Simulation summary

crystal  space group  system  expt.  method  remark  result
Ta2AlC  R-3m  -  -  PBEsol  without LO-TO splitting  ω_max(Γ) 702 cm^-1
Ir4PdAuZn6  I4/mmm  +2% uniaxial strain along [001], other dimensions held  -  r2SCAN  -  average nearest-neighbour interatomic distance 2.615 angstrom; minimum distance from Au to its nearest neighbors 2.703 angstrom; maximum distance from Au to its first-shell neighbors 3.068 angstrom
CsOsF6  R-3, No. 148  -  -  vdW-DF-cx  -  C44 4.48 GPa; largest single-site spin moment (m_max) 1.965 Bohr magnetons; ν_VRH 0.269; speed of sound (longitudinal, polycrystalline) 2.227 km/s; isotropic aggregate VS 1.252 km/s; Debye temperature ΘD from the average sound velocity 157.8 K
Sc2Cu2C  R-3m, No. 166  -  -  vdW-DF2  doubtful: it includes the strain energy of another functional's geometry  formation enthalpy -0.3 eV/atom
Na2Pb2S3  C2/m, No. 12  -  -  PET-OMAD-S (machine-learned potential)  without LO-TO splitting  ω_max(Γ) 247 cm^-1
AuIn2AsTe2  I-4m2, No. 119  -  -  PBEsol  -  formation enthalpy -0.2 eV/atom
MgYZn2Pb  I-4m2, No. 119  -  -  LDA  -  formation enthalpy -0.3 eV/atom
Ba2PbO4  Pbam, No. 55  -  Ba2PbO4 (I4/mmm): volume = 17.44 Å³/atom (diffraction)  r2SCAN+rVV10  -  volume 18 A^3/atom
KBeSb  P-6m2  -  -  HSE06  -  calculated electronic band gap 1.3 eV
Rb2TeBr3Cl3  Cm, No. 8  -  -  HSE12  -  volume 35 A^3/atom
2H-SiC  P63mc  +0.5% uniaxial strain along [11-20]  SiC (6H, P63mc): thermal conductivity = 4.9 W/(cm K) (single crystal, in the basal plane, 300 K, n-type, N impurity 1e17 per cm3, longitudinal heat flow); unstrained SiC (6H, P63mc): thermal conductivity = 5 W/(cm K), thermal conductivity = 273 W/(m K) (single crystal, along c, 300 K, semi-insulating)  PET-MAD-S 1.6 (machine-learned potential)  -  isotropic average of the lattice thermal conductivity tensor at room temperature 436.9 W/(m·K); basal-plane (⊥ c) lattice thermal conductivity at room temperature 458.8 W/(m·K); c-axis κ_lat at room temperature 393.1 W/(m·K); κl,avg (300 K, no isotope scattering) 479.7 W/(m·K)
ScZrRuIr  F-43m, No. 216  -  -  PET-OMat-S (machine-learned potential)  -  formation enthalpy -0.8 eV/atom
CdHgZn2Te4  P-4m2, No. 115  -  -  SevenNet-l3i5 (machine-learned potential)  -  shear modulus (VRH average) 15.15 GPa; VRH-averaged elastic modulus E 40.21 GPa; C11 63.70 GPa; C12 19.04 GPa; C13 33.03 GPa; C33 50.83 GPa
Mg6NiPtPd4  I4/mmm, No. 139  +0.8% uniaxial strain along [001]  -  r2SCAN  -  lowest zone-center optical phonon frequency (negative if imaginary) 82.50 cm^-1
MgHfCuIn  Imm2, No. 44  -  -  PBEsol  -  volume 18 A^3/atom
CdBi4Sb4Se  R3m  -  -  optB88-vdW  doubtful: it includes the strain energy of another functional's geometry  formation enthalpy 0.0 eV/atom
Ta5Pd  P4/mmm, No. 123  -  -  BEEF-vdW  -  near-Fermi-level density of states (DOS, window half-width ≈ 0.2 eV) 1.008 states/eV per atom
ScS  P63/mmc  -  ScS (Fm-3m): density = 3.59 g/cm³ (pycnometry)  r2SCAN  -  D_calc 3.531 g cm⁻³; average nearest-neighbour interatomic distance 2.629 angstrom; a-axis length 3.624 angstrom; lattice parameter c 6.370 angstrom; average of the 6 shortest interatomic distances from the S site 2.629 angstrom
Cd4HgZnTe6  P3m1  -  -  HSE06  -  lowest zone-center optical phonon frequency (negative if imaginary) 18.37 cm^-1
K2CuIrH6  P-3m1, No. 164  -  -  PBEsol  -  volume 14 A^3/atom
VBrCl  P3m1  -  -  HSE06+D3(BJ)  not the ground state; without LO-TO splitting  ω_max(Γ) 282 cm^-1
TiCoAgCu  P4mm, No. 99  at 2 GPa  -  OFR2  -  calculated electronic band gap 0.0 eV
B4 MgSe  -  +2.4% biaxial strain in the (10-10) plane, other dimensions held  unstrained MgSe (phase not stated): refractive index = 2.42 (at 589 nm)  G0W0+BSE  -  refractive index n at 589 nm with electron-hole interaction 2.249
wurtzite CdO  -  -  CdO (Fm-3m): volume = 12.94 Å³/atom (diffraction)  PBEsol  -  volume 16 A^3/atom
CdBe3S3Se  Pmm2, No. 25  -1.5% uniaxial strain along [100]  -  PBEsol  -  lowest zone-center optical phonon frequency (negative if imaginary) 64.64 cm^-1
TaNbCo2Si2  P-4m2  +1.5% biaxial strain in the (001) plane  -  PBEsol  -  volume 15 A^3/atom
BeHgS2  Pmn21, No. 31  -  -  PBEsol  without LO-TO splitting  ω_max(Γ) 562 cm^-1
BeCdSn2As4  I-4, No. 82  -  -  PBEsol  -  formation enthalpy -0.1 eV/atom
MoIr2Si2  P-3m1  -  -  r2SCAN+rVV10  -  volume 15 A^3/atom
YNi2Ga2C  P4/mmm, No. 123  -  -  SCAN+rVV10  doubtful: it includes the strain energy of another functional's geometry  formation enthalpy -0.4 eV/atom
GaAl5P3Bi3  Pmm2, No. 25  -  -  r2SCAN  -  bulk modulus 61 GPa
CaWF6  P312, No. 149  on the lattice of SrWF6  -  r2SCAN  -  average nearest-neighbour interatomic distance 2.023 angstrom; average of the 6 shortest interatomic distances from the Ca site 2.327 angstrom